First-principles data

At the DFT-PBEsol level, Y2ScRh3 [P4/mmm] shows an atomic volume of 18.3 Å^3/atom. According to hybrid DFT (HSE06), InAl3P3Sb [Pmm2] (biaxial ε∥ = +3%, (001) plane) (remark: without LO-TO splitting) has a highest optical phonon frequency at Γ of 411 cm^-1. According to PET-OMat-S (machine-learned potential), Ta4Nb4CoRu [Cmmm] has a bulk modulus B of 198 GPa. According to DFT (r2SCAN), In2Al2SbAs3 [P-4m2] has a directionally averaged hole effective mass (harmonic mean) of 0.153 m₀. At the DFT (r2SCAN) level, Pt3Si [Pm-3m] shows a softest optical mode frequency at q = 0 (negative if unstable) of -115.6 cm^-1. At the DFT-PBEsol level, PbSn2ZnSe4 [Cm] shows a transverse wave speed cT in a polycrystalline solid of 1.551 km/s and a Debye temperature (elastic) of 172.3 K. According to DFT (r2SCAN), Ir3Pt [P4/mmm] has a calculated bandgap energy of 0.00 eV. At the WC level, Ta2Mn3Si [R-3m] shows a formation energy per atom of -0.47 eV/atom. At the DFT (r2SCAN) level, half-Heusler GdPdSb shows a calculated bandgap energy of 0.20 eV. At the DFT-PBEsol level, AlNbO4 [F-43m] shows a softest optical mode frequency at q = 0 (negative if unstable) of 50.82 cm^-1, an average high-frequency dielectric constant of 2.318, an isotropically averaged refractive index n(λ → ∞) of 1.523 and an extraordinary minus ordinary refractive index of 0.000. At the MS-PBEl level, chalcopyrite CdGeAs2 shows a calculated bandgap energy of 0.00 eV. Experiment gives CdGeAs2 (I-42d) a band gap of 0.53 eV. According to PET-OMat-S (machine-learned potential), YNi2GeP [I4mm] has a softest optical mode frequency at q = 0 (negative if unstable) of 94.91 cm^-1. At the PET-OMat-S (machine-learned potential) level, In5ScN6 [P31m] shows an atomic volume of 15.8 Å^3/atom. At the r2SCAN+SOC level, CaLaPdZn2 [Imm2] (biaxial ε∥ = +1.2%, (100) plane) shows an atomic volume of 22.8 Å^3/atom. At the r2SCAN+SOC level, ZrTa3Al2 [Fmm2] shows a calculated bandgap energy of 0.00 eV. At the DFT-PBEsol level, B11 TiAu [P4/nmm] shows a formation energy per atom of -0.48 eV/atom. At the DFT (LDA) level, SrAlPt2Sn [I-4m2] shows a formation energy per atom of -0.82 eV/atom. According to DFT (r2SCAN), La2AuAg3 [Pmm2] has an atomic volume of 24.6 Å^3/atom. According to DFT (r2SCAN), YSc2GaN4 [Pmmm] (remark: doubtful) has a me* of 0.29 m₀. According to DFT (r2SCAN), SiC [P42/mnm] (uniaxial [100] strain of -1%) has a unit-cell edge length c of 3.079 Å, a mass per unit volume of 3.116 g/cm^3, a mean distance to the closest neighbouring atom of 1.856 Å, a minimum distance from C to its nearest neighbors of 1.856 Å, a maximum first-shell C–neighbour separation r_max of 1.904 Å and an avg. transverse strain εT of 0.203 %. When unstrained SiC (alpha, wurtzite, P63mc) is measured, the density is 3.21 g/cm³ (300 K). At the WC level, Heusler MnCo2Si (+4.5% biaxial strain parallel to (110), zero out-of-plane strain) shows an average DOS within approximately ±0.2 eV of the Fermi level of 0.342 states/eV per atom, an average Fermi velocity of 4.697 10⁵ m/s, a spin polarization P close to the Fermi level of 98.28 % and a maximum local spin moment of 2.977 Bohr magnetons. In experiments on unstrained MnCo2Si (Heusler, Fm-3m), the ordered moment is 3.57 μB (for Mn). At the hybrid DFT (HSE06) level, In4GaAl3As8 [I-4m2] shows a calculated minimum direct band gap of 1.214 eV and a directionally averaged hole effective mass (harmonic mean) of 0.158 m₀. According to HISS+SOC, Pb4SSe2Te [P2/m] (remark: doubtful: the gap is so narrow that the bands may be crossed or inverted) has a calculated minimum direct band gap of 0.129 eV. According to DFT-PBEsol, Ta3Nb2CN4 [P-6m2] has a resistivity ρ at 300 K of 21.1 μΩ-cm.